| Compound | Space group | Case | Functional | Remark | Result | experiment |
|---|---|---|---|---|---|---|
| tetragonal MgZn2O3 (magnesium zinc oxide) | I-4m2, tetragonal | iron atom occupying a zinc lattice site, under -2.4% of biaxial strain in the (001) plane, 1 in 18 | PBE0 | - | computed max. energy gap near EF 1.857 eV; computed energy of the lowest unoccupied state relative to the highest occupied state 1.037 eV; total spin magnetic moment of the cell 4 Bohr magnetons; maximum local spin moment 3.223 Bohr magnetons | MgZn2O3 (alloy, P63mc): band gap = 3.99 eV (film, optical transmission) |
| W4S3O5 | - | neutral S vacancy (site 1 of 2) in a sheet, 36-atom cell | DFT (PBEsol) | doubtful | E_vac − E_VBM 5.2 eV | - |
| ZrSeTe | P3m1 | neutral Se vacancy, 27-atom cell, from the pure elements | r2SCAN+D3(BJ) | - | energy of formation 3.8 eV | - |
| tetragonal In3PSb2 (1 0 0) surface | I-4m2, tetragonal | 4.5 Å film | DFT (PBE) | - | CBM depth below vacuum 4.0 eV | - |
| trigonal Ba2PbTi3O9 (barium lead titanium oxide) | P3m1, trigonal | - | revPBE | - | harmonic mean of the directional hole effective masses 1.548 mₑ | - |
| YNbO4 | P2/c | - | DFT (PBEsol) | - | lowest ω_opt(Γ) (< 0 if imaginary) 143.7 cm⁻¹; average ε∞ 4.987; long-wavelength index of refraction (isotropic average) 2.233 | - |
| cubic intermetallic TaRu3 | Pm-3m, cubic | neutral tantalum vacancy defect, 32-atom cell, Ta-rich | DFT (PBE) | doubtful: it includes the strain energy of another functional's geometry | energy of formation 3.9 eV | - |
| orthorhombic HfNiSi2 (hafnium nickel silicide) | Pmn2_1, orthorhombic | palladium atom occupying a nickel lattice site, 25% Pd | DFT (PBEsol) | - | a 3.881 Å; b-axis length 5.668 Å; lattice parameter c 5.148 Å; average nearest-neighbor distance at the 7-coordinate dopant site 2.517 Å; per-atom volume change ΔV/V0 2.649 % | - |
| zinc-blende gallium monophosphide (1 1 0) surface | F-43m, cubic | 7.7 Å film | DFT (r2SCAN) | - | E_vac − E_VBM 5.6 eV | ionisation energy = 6.01 eV ((110) face) |
| tetragonal GeSi2C2Sn | I-4m2, tetragonal | phosphorus atom occupying a tin lattice site, 1 in 5 | DFT-LDA | - | DOS within ~0.4 eV of EF 0.122 states/eV per atom | - |
| tetragonal LiFeAs (lithium iron arsenide) | P4/nmm, tetragonal | (1 0 0)-oriented surface, 3.8 Å film | DFT (PBEsol) | - | net spin moment 0.7 μB/atom | - |
| tetragonal BaSrHf2O6 (barium strontium hafnium oxide) | P4/mmm, tetragonal | - | DFT (PBEsol) | - | formation energy -3.4 eV per atom | - |
| Mg2Ge2C2SeS | Fmm2 | - | HSE06@PBE | - | computed Eg 1.2 eV | - |
| cubic SrB6 (strontium boride) | Pm-3m, cubic | neutral boron vacancy defect, 56-atom cell, B-rich | optB88-vdW | doubtful: it includes the strain energy of another functional's geometry | energy of formation 4.6 eV | - |
| cubic Ga2PAs | F-43m, cubic | neutral phosphorus antisite on the gallium site (next to 2 As and 2 P), 32-atom cell, from the pure elements | DFT (PBEsol) | - | energy of formation 2.4 eV | - |
| orthorhombic Ba2BiSb2 (barium bismuth antimonide) | Immm, orthorhombic | (0 0 1)-oriented surface, 10.0 Å film | DFT (PBEsol) | - | surface formation energy 0.7 J/m² | - |
| tetragonal intermetallic RuNiGaAl | P4mm, tetragonal | - | DFT (PBEsol) | - | formation energy -0.5 eV per atom | - |
| trigonal Pb3S2Se (11-20) surface | P-3m1, trigonal | 4.2 Å film | hybrid DFT (HSE06) | - | computed minimum direct energy gap 2.503 eV | - |
| diamond cubic elemental silicon (1 1 0) surface | - | 15.5 Å film, hydrogen-capped | HSE06@PBE | - | computed Eg 1.5 eV | bulk Si (cubic, Fd-3m): band gap = 1.11 eV |
| AlB2-type tantalum diboride | - | neutral tantalum vacancy defect, 24-atom cell, B-rich | DFT (r2SCAN) | doubtful | energy of formation -1.4 eV | - |
| Ba2LaNbO6 | C2/m | Ti substituting for La, 1 in 4 | DFT (PBEsol) | - | substitution energy 0.9 eV | - |
| hexagonal intermetallic TiCu (11-20) surface | P-6m2, hexagonal | 5.3 Å film | DFT-LDA | - | electron work function 3.2 eV | - |
| monoclinic Ta3NbO10 (tantalum niobium oxide) | Pm, monoclinic | - | DFT (r2SCAN) | - | ΔE_mix vs. Pbam Ta2O5 and Pbam Nb2O5 0.711 meV atom⁻¹ | - |
| CdZnSSe | P3m1 | (11-20) surface, 6.2 Å film | DFT (PBE) | - | surface formation energy 0.3 J/m² | - |
| tetragonal intermetallic Be3Ni (1 0 0) surface | I4/mmm, tetragonal | 9.4 Å film | DFT (PBEsol) | - | surface formation energy 2.5 J/m² | - |
| MgZnO2 (magnesium zinc oxide) | - | film, in (001) orientation,, about 11 Å thick, with Cu for the outermost Zn | DFT (PBE) | - | DOS within ~0.2 eV of EF 0.218 states/eV per atom | - |
| monoclinic TaWS2Se2 | Cm, monoclinic | - | DFT (r2SCAN) | doubtful | DOS within ~0.4 eV of EF 0.419 states/eV per atom | - |
| hexagonal intermetallic Ag3Cd (0001) surface | P6_3/mmc, hexagonal | 9.5 Å film | DFT (PBE) | doubtful: it includes the strain energy of another functional's geometry | surface formation energy 0.7 J/m² | - |
| AlBN2 | - | germanium atom occupying a boron lattice site in a sheet, 1 in 8 | RPBE | - | CBM depth below vacuum 2.6 eV | - |
| AlB2-type ScB2 | P6/mmm | (11-20) surface, 7.8 Å film | AM05 | doubtful: it includes the strain energy of another functional's geometry | surface formation energy 3.4 J/m² | - |
| beta-indium(II) selenide | P6_3/mmc, hexagonal | - | HSE06@PBE | - | computed Eg 1.0 eV | band gap = 1.34 eV (12 K, photoluminescence) |
| B2 RuAl | Pm-3m | Ag substituting for Ru, 1 in 16 | DFT (r2SCAN) | - | substitution energy 0.6 eV | - |